Calculated properties

Crystal & Symmetry & System & Method & Remark & Highest zone-center phonon frequency [cm-1] & measured \\
\hline
wurtzite InAs & P6₃mc, #186 & +2.25% [1-100]/[11-20] shear strain & GFN1-xTB (tight binding) & without LO-TO splitting & 232 & InAs (P63mc): highest zone-centre phonon = 217.2 cm⁻¹ (nanostructure, 78 K, Raman scattering) \\